NaCu$_3$O$_2$ [R-3m] by PBEsol → lowest zone-center optical phonon frequency (negative if imaginary) 61.50 1/cm
Cs$_2$PbSnBr$_2$Cl$_4$ [I4/mmm] by rev-vdW-DF2 → volume per atom 38.1 A^3/atom
Na$_2$HgI$_4$ [I-4], -1% biaxial strain in the (001) plane by PET-OMat-S (machine-learned potential) → volume per atom 46.4 A^3/atom
MnFe$_3$ [P4/mmm], +2% biaxial strain in the (110) plane by RPBE → magnetic moment 1.96 Bohr magnetons per atom
ZrSi3C2Ge2 [P3m1] by PBE → DOS near E$_F$ (about ±0.2 eV) 0.324 states/eV per atom
Mn$_4$Pd$_7$Ge$_6$ [Im-3m] by PBE → cell parameter a 8.176 Å
ordered Sc$_{0.6}$In$_{0.4}$N [I4/mmm], -1% biaxial strain in the (001) plane by PBE → volume per atom 12.0 A^3/atom
Pb2ScNbO6 [P4/mmm] by PBE → computed lowest direct bandgap 1.498 eV; vs measured: Pb2ScNbO6 (alloy, Pm-3m): band gap 3.2 eV (optical absorption edge)
β-Cu$_2$P$_2$O$_7$ [C2/m], at 3 GPa by PBE (remark: doubtful) → volume per atom 11.1 A^3/atom; vs measured: Cu2P2O7 (C2/m) at ambient pressure: volume 10.91 Å³/atom (diffraction)
AgGaSeTe [P3m1], -2.4% uniaxial strain along [0001] by PET-OMat-S (machine-learned potential) → volume per atom 23.2 A^3/atom
GeSi3 [Cm], +1.5% uniaxial strain along [100] by GFN1-xTB (tight binding) → average electron effective mass 0.36 mₑ
SbInSeTe$_2$ [R3m] by PBE+D3(BJ) → volume per atom 29.0 A^3/atom
VMoO5 [P4/n], +3.6% shear strain between [001] and [110] by PBEsol (remark: doubtful) → strain energy per atom 0.904 meV per atom, σ$_{shear}$ 0.587 GPa
Ni$_{12}$LiAl$_3$ [P4/mmm] by PET-OMat-S (machine-learned potential) → volume per atom 11.1 A^3/atom
Ti2WCN2 [Imm2] by PET-OMAD-S (machine-learned potential) → formation energy -1.17 eV/atom
IrAg [Cmmm] by SevenNet-l3i5 (machine-learned potential) (remark: without LO-TO splitting) → highest optical phonon frequency at Γ 170 1/cm
CoAl$_2$ [P-3m1] by EAM (force field) (remark: doubtful: it relaxed to a cell whose proportions differ from the given one's by over 8%; without LO-TO splitting) → highest optical phonon frequency at Γ 285 1/cm
PbSi6C7 [R3m], -1.5% biaxial strain in the (0001) plane by PBEsol → relative change in the (0001) interplanar spacing 0.389 %
rutile NiF$_2$, -0.8% biaxial strain in the (001) plane by MACE-MPA-0 (machine-learned potential) → strain energy per atom 0.666 meV per atom, average in-plane stress (tensile positive) -1.148 GPa
Li$_2$NiMn$_3$O$_8$ [R-3m], +0.5% biaxial strain in the (0001) plane by HSE06 (remark: not the ground state) → computed bandgap 2.22 eV
PbTiO$_2$Se [Pmm2] by PBEsol → volume per atom 17.5 A^3/atom
HfZrB2 [P4/mmm] by PET-MAD-S 1.6 (machine-learned potential) → elastic stiffness c44 81.06 GPa, VRH Poisson's ratio 0.250, longitudinal sound speed in the polycrystalline material 5.821 km s⁻¹, polycrystalline shear wave velocity 3.359 km s⁻¹, elastic Debye temperature θ$_D$ 456.1 K
fluorite-type CoSi2 [Fm-3m] by PBE → elastic stiffness c44 86.82 GPa, VRH Poisson's ratio 0.335, longitudinal sound speed in the polycrystalline material 7.336 km s⁻¹, polycrystalline shear wave velocity 3.651 km s⁻¹, elastic Debye temperature θ$_D$ 521.0 K; vs measured: C44 84 GPa (single crystal, 298 K, ultrasonic), Debye temperature 520 K (calorimetric, low-temperature specific heat)
HfSiCSn [Pmm2], on the lattice of GeSiCSn by PBE → average nearest-neighbor distance ⟨d$_{NN}$⟩ 2.128 Å, Hf-site bond length averaged over the 2 nearest neighbours 2.580 Å